Computed values

Task: estimate the RPBE//rev-vdW-DF2 result for Zn(hfac) adsorbed on Cu(111) (hfac: hexafluoroacetylacetonate) (remark: the same calculation in rev-vdW-DF2 missed its lab check).
Answer: formation energy E_f with respect to solid zinc and gaseous H2O, CH4, HF and H2 10.54 eV

Task: estimate the optB88-vdW//rev-vdW-DF2 result for the reaction CCHC* → CHC* + C* on Ru(0001) precovered with 3.9 CO per nm² (1.02 nm² cell) (remark: the same calculation in rev-vdW-DF2 missed its lab check on clean surfaces' barriers).
Answer: activation energy from the adsorbed reactant 0.98 eV, reverse barrier height, Eb,rev, from products at infinite separation on the surface 1.11 eV and ΔETS relative to the clean surface (gas-phase reference for both) 0.12 eV

Task: estimate the r2SCAN+rVV10 result for the reaction [CH3O3S]* + Mo(CO)6 → [CH3O3S]Mo(CO)5* + CO at a full inhibitor layer of methanesulfonic acid (bound by MeSO3H → CH3SO3* + ½ H2; 5.9 per nm²), less one molecule per cell, on bare Mo(110) (1.54 nm² cell) (remark: not checked against measurements; the reference layer relaxed to a lower form).
Answer: ETS − E(separated reactants) 0.71 eV, activation barrier relative to the adsorbed state 1.18 eV, final-state energy with products adsorbed, relative to reactants at infinite separation 0.28 eV and E(separated products) − E(separated reactants) 0.43 eV

Q: What does r²SCAN give for an O vacancy near the interface of orthorhombic Hf0.5Zr0.5O2(100) on amorphous SiO2 (5.7 Å into the amorphous SiO2 from interface 1, at a site bonded to 2 Si, Fermi level at the VBM of orthorhombic Hf0.5Zr0.5O2, against O2 molecules) (remark: one site in one model; includes a wider rearrangement of the stack; not converged with the cell's size; not checked against measurements)?
A: The defect formation energy in charge state +2 is 0.71 eV and the defect formation energy in charge state +1 is 3.23 eV.

Q: What does ωB97X-D3(BJ) give for gaseous BCl3(thf)⁺ (doublet, cation of: trichloro(tetrahydrofuran)boron)?
A: The Hirshfeld charge on B is 0.15 e, the least positive Hirshfeld partial charge among the chlorine atoms is -0.03 e, the Hirshfeld charge of the most positive chlorine atom is 0.15 e, the Hirshfeld charge on the tetrahydrofuran ligand is 0.59 e, the spin population (Hirshfeld) of the boron atom is 0.02 and the min. Hirshfeld spin on one Cl atom is 0.00.

Q: What does ωB97X-D3(BJ) give for gaseous ZnF(acac) (name: (acetylacetonato)fluorozinc)?
A: The Hirshfeld charge on Zn is 0.62 e, the Hirshfeld charge on F is -0.41 e and the Hirshfeld charge of the acetylacetonate ligand is -0.21 e.

Q: What does HSE06 on r2SCAN geometries give for a Ga atom (with a share of the trapped electrons; neighbours O at 1.88, 1.90 and 1.91 Å; nearest metal Zn at 2.68 Å; 1.43 Å from the defect) at an O vacancy (charge 0; the missing O was bonded to 1 Ga and 3 Zn; nearest metals Ga at 1.4 Å, Zn at 1.7 Å, Zn at 2.0 Å, Zn at 2.2 Å and In at 2.9 Å) in amorphous In-Ga-Zn oxide (In:Ga:Zn = 1:1:2) (remark: such values missed their lab check; a learned potential made the glass)?
A: The ⁷¹Ga QCC (C_Q) is 11.6 MHz and the asymmetry parameter η of the electric field gradient tensor is 0.17.

Task: estimate the TASK on r2SCAN geometries result for Hf-doped In2O3 (Ia-3, 9.5×10²⁰ cm⁻³, 3.12% of In sites substituted) (periodically repeated neutral dopants, site with 6 O neighbors and point symmetry 2, r2SCAN lattice constants of the pristine host, no SOC) (remark: the same calculation in HSE06 missed its lab check; another form is close in energy, and other methods may prefer it).
Answer: theoretical shift in bandgap energy from the undoped to the doped crystal (host-like band edges) 0.049 eV

Task: estimate the CCSD(T)//ωB97X-D3(BJ) result for the gas-phase reaction e + Te(SH)2 → SH⁺ + Te(SH) + 2e (remark: not checked against measurements).
Answer: thermodynamic energy threshold E_thr at 0 K 12.49 eV

Q: What does scalar-relativistic ωB97M-V give for an isolated neutral Li–Ar atom pair (zero of energy at infinitely separated atoms, lowest electronic state obtained) (remark: not checked against measurements)?
A: The interaction energy at a separation of 0.25 Å is 909.9 eV, the interaction energy at a separation of 0.3 Å is 632.2 eV, the interaction energy at a separation of 0.35 Å is 448.8 eV, the interaction energy at a separation of 0.4 Å is 324.7 eV, the interaction energy at a separation of 0.45 Å is 239.9 eV and the interaction energy at a separation of 0.5 Å is 181.2 eV.

Task: estimate the binary-encounter-Bethe (BEB) theory on Hartree-Fock orbitals with an ωB97M-V threshold result for gaseous HC3N (name: cyanoacetylene) (remark: not checked against measurements).
Answer: Maxwellian EII rate coefficient at kT_e = 2 eV 9.2e-17 m³/s, Maxwellian EII rate coefficient at kT_e = 3 eV 9.3e-16 m³/s, Maxwellian EII rate coefficient at kT_e = 5 eV 7e-15 m³/s and Maxwellian EII rate coefficient at kT_e = 10 eV 4e-14 m³/s

Task: estimate the ωB97M-V//ωB97X-D3(BJ) result for anion dissociation (V(O)H2⁻ → V(O)H⁻ + H, gas phase) (remark: not checked against measurements).
Answer: energy of dissociation at 0 K 3.21 eV

Task: estimate the scalar-relativistic PBE0 result for an isolated neutral N–Ar atom pair (zero of energy at infinitely separated atoms, lowest electronic state obtained) (remark: not checked against measurements).
Answer: interaction energy at a separation of 0.35 Å 859.8 eV, interaction energy at a separation of 0.4 Å 619.4 eV, interaction energy at a separation of 0.45 Å 463.0 eV, interaction energy at a separation of 0.5 Å 356.8 eV, interaction energy at a separation of 0.6 Å 219.4 eV and interaction energy at a separation of 0.7 Å 129.3 eV

Task: estimate the r2SCAN with HSE06 band edges result for Pb on Zr's site in ZrO2 (space group P42/nmc) (remark: a further charge may be stable).
Answer: maximum stable charge state 0.00 e and lower limit of the stable charge states -2 e

Task: estimate the LDA result for cubic zinc-blende AlN with 12.5% of the cations substituted by Mg and 4.17% by Mo (stress-free, Al40Mg6Mo2N48 SQS supercell, one configuration) (remark: not checked against measurements).
Answer: a-axis lattice parameter 4.399 Å

Q: What does LAK on r2SCAN geometries give for a Ga atom (bonded to 4 O; 2.46 Å from the defect) at interstitial H (charge -1; as a hydroxyl; nearest metals Ga at 2.5 Å, In at 2.7 Å, Zn at 3.0 Å, In at 3.4 Å and In at 3.5 Å) in InGaZnO4 (amorphous, quench rate = 270 K/ps) (remark: such values missed their lab check; a learned potential made the glass; it may ionize in a larger cell; metals trap two of the electrons, and in HSE06 such forms are almost never as stable as charge +1)?
A: The ⁷¹Ga QCC (C_Q) is -15.2 MHz.

Task: estimate the r2SCAN + T-matrix and Boltzmann transport result for carbon-site silver in 4H-silicon carbide (space group P63mc, no. 186) (4H structure at 300 K, h site of the C sublattice, defect charge +3, 1 × 10^20 defects per cm³, scattering by free carriers omitted, single-mode RTA) (remark: this method missed its lab check on dopants that give free carriers; the defect's scattering is probably a little low).
Answer: ν at 50% cumulative κL 4.8 THz and phonon mean free path at 50% cumulative thermal conductivity 280 nm

Q: What does r2SCAN on r2SCAN+rVV10 geometries give for an N atom (in C6H19N3Sb; bonded to H, 2 C and Sb) of reacted Sb(NMe2)3 (turned into C6H19N3Sb (with H from the slab, on O)) on (101) surface of α-cristobalite SiO2 with a single-silanol density of 4.9 nm⁻² (0.61 nm⁻² coverage) (remark: other products may be lower; less sure, as electrons probably drifted into a level that the hole pulls down)?
A: The net Bader charge of the core-ionized nitrogen atom, core-hole charge included is -1.24 e and the core-hole-induced increase in the adsorbate's Bader electron count (overestimates CT) is 0.09.

Task: estimate the r2SCAN+rVV10 result for a free-standing (111) film of 5 cation layers cut from non-polar orthorhombic (Pbcn) HfO2 (indexed on a 4.9 × 5.7 × 5.2 Å cell, with 1 HF taken up on each face per 48 Å² cell) (remark: not checked against measurements).
Answer: average bond length d_avg of F at the surface (cation coordination number 1) 1.95 Å, mean net atomic charge from Bader analysis for surface fluorine bound to 1 cation -0.73 e, average bond length of 2-fold coordinated surface O 1.97 Å, average Bader charge of 2-fold coordinated surface O -1.25 e, average bond length of 3-fold coordinated surface O 2.11 Å and average Bader charge of 3-fold coordinated surface O -1.34 e

Task: estimate the r²SCAN result for an O atom (bonded to 2 Ga and 1 Zn; 2.60 Å from the defect) at an O vacancy holding one H (charge +1; as H on metal; the missing O was bonded to 3 Ga; nearest metals Ga at 2.0 Å, Ga at 2.4 Å, Ga at 2.5 Å, Ga at 3.1 Å and Zn at 3.5 Å) in a-GaZnO (Ga:Zn = 5:1) (remark: such values missed their lab check; a learned potential made the glass).
Answer: ¹⁷O quadrupolar coupling constant C_Q 2.38 MHz and asymmetry parameter η of the electric field gradient tensor 0.58

Q: What does r2SCAN+rVV10 on rev-vdW-DF2 geometries give for an ordered monolayer of the alcohol C12H26O (R-OH → RO* + H*, R = dodecyl, H* on a surface anion) on pristine anatase TiO2(101) (5.17 molecules per square nanometre, with 2 in the computational cell) (remark: not checked against measurements; protons moved, so the layer isn't quite the equation's product)?
A: The monolayer formation energy per molecule from the uncoated substrate and the vapor (negative values favorable) is -2.02 eV.

Task: estimate the B2GP-PLYP-D3(BJ)//ωB97X-D3(BJ) result for gaseous W(NtBu)2(NMe2)2 (name: bis(tert-butylimido)bis(dimethylamido)tungsten (BTBMW)) (remark: not checked against measurements; spin-contaminated).
Answer: IP_vert 7.13 eV

Q: What does PBEsol give for perovskite (BaTiO3)_8 containing 3 substitutional Zr at Ti positions (monoclinic Cm, one special quasirandom structure, stress-free, pseudocubic axes a ≤ b ≤ c) (remark: not checked against measurements; the cell is polar, so this may be a frozen ferroelectric's response; includes local shifts around the defects)?
A: The polarization estimated from nominal ionic charges is 18.5 μC/cm².

Task: estimate the PBE0-D3(BJ)/SMD//B3LYP-D4 result for the splitting of SiF3-OSiH3 (model cluster for SiO2) at its Si–O bond by the HF2⁻ anion together with the NH4⁺ cation in aqueous medium (3 more waters included explicitly, 1 mol dm⁻³ etchant with its components already associated, proceeds associatively) (remark: this method missed its lab check; the change with temperature is unreliable).
Answer: decadic logarithm of the Eyring–Polanyi rate per bond in s⁻¹ at 80 °C with the pre-formed etchant complex at 1 mol dm⁻³ 7.1

Q: What does LDA on rescaled PBEsol geometries give for nickel monoaluminide (430) (space group Pm-3m, no. 221) (unreconstructed, vicinal to (110), most stable step-edge termination (PBEsol, mid-range chemical potentials), lowest-coordinated atom 8-fold Al, excess of 0.5 Al atoms per period relative to bulk plus terraces) (remark: not checked against measurements)?
A: The work function Φ is 4.7 eV.
Experimentally, NiAl (CsCl structure (B2), Pm-3m) has a work function of 4.81 eV ((110) face, photoemission low-energy cutoff).

Q: What does r2SCAN+rVV10 give for an inhibitor layer of (dimethylamino)trimethylsilane (bound by SiMe3(NMe2) + H* → SiC3H9* + C2H7N) on (0001) surface of wurtzite CoO bearing 5.7 bridging OH groups per square nanometre, representing cobalt native oxide (1.40 nm² supercell, coverage of 0.7 molecules/nm²) (remark: this layer may not form)?
A: The fractional surface coverage by the molecules' van der Waals spheres is 0.23, the widest opening diameter is 7.4 Å and the average elevation of the molecules' outermost atoms above the surface is 3.6 Å.

Task: estimate the ωB97X-D3(BJ) result for the gas-phase protolysis MoH2Cp2 + HI → MoH2CpI + CpH.
Answer: first reactant's reacting Mo–C bond length 2.22 Å, Mayer bond order of the reacting Mo-C bond in the first reactant 2.41, Hirshfeld atomic charge on molybdenum in reactant 1 0.35 e, R_H–I (reacting bond in reactant 2) 1.61 Å and Mayer bond order of the second reactant's reacting hydrogen–iodine bond 0.99

Q: What does ωB97M-V//r2SCAN+rVV10 give for the reaction [C4H9S]* + HfCl4 → Cl* + [C4H9S]HfCl3 at a full inhibitor layer of butanethiol (bound by BuSH + OH* → C4H9S* + H2O; 3.1 per nm²) on amorphous Ta2O5 surface bearing 4.7 OH groups per nm² (simulation cell cross-section 1.27 nm²) (remark: not checked against measurements; one patch of a glass that a learned potential made; the slab has a lower form)?
A: The E(separated products) − E(separated reactants) is 0.88 eV.

Q: What does RPBE//rev-vdW-DF2 give for the dissociation of adsorbed Ta(NH3)F3 to adsorbed TaF3 and NH3 on N-terminated ε-TaN(10-11) (remark: this method puts whole depositions too far uphill)?
A: The reaction energy for separately adsorbed reactants and products is -0.64 eV.

Task: estimate the RPBE + transition-state theory with r2SCAN vibrations result for a palladium vacancy defect in palladium monosilicide (space group Pnma, no. 62) (remark: the same calculation in r2SCAN missed its lab check on diffusion in compounds).
Answer: base-10 logarithm of the b-axis defect diffusivity in cm²/s at 300 °C -14.0

Task: estimate the ωB97M-V/C-PCM//B3LYP-D4 result for the wet-chemical oxidation of the Ge-Ge bond in a Ge(GeH3)2(OH)-GeH3 cluster representing germanium by aqueous PAA (peracetic acid) (one-step oxidation, [etchant] = 1 M, 3 extra explicit H2O) (remark: this method missed its lab check; the change with temperature is unreliable; B3LYP-D4 and ωB97M-V disagree, so the saddle may be misplaced; probably too high, as this functional overestimates saddles with a long O-O bond; ωB97M-V's barriers for Ge and SiGe are far above those from measured etch rates).
Answer: log10 of the Eyring rate constant per bond (s⁻¹) at 80 °C and 1 M etchant -8.7

Task: estimate the LDA on r2SCAN geometries result for the twin lamella three spacings thick on (111) in gallium arsenide (space group F-43m, no. 216) (two-interface total) (remark: not checked against measurements).
Answer: fault energy per unit area 47.6 mJ/m²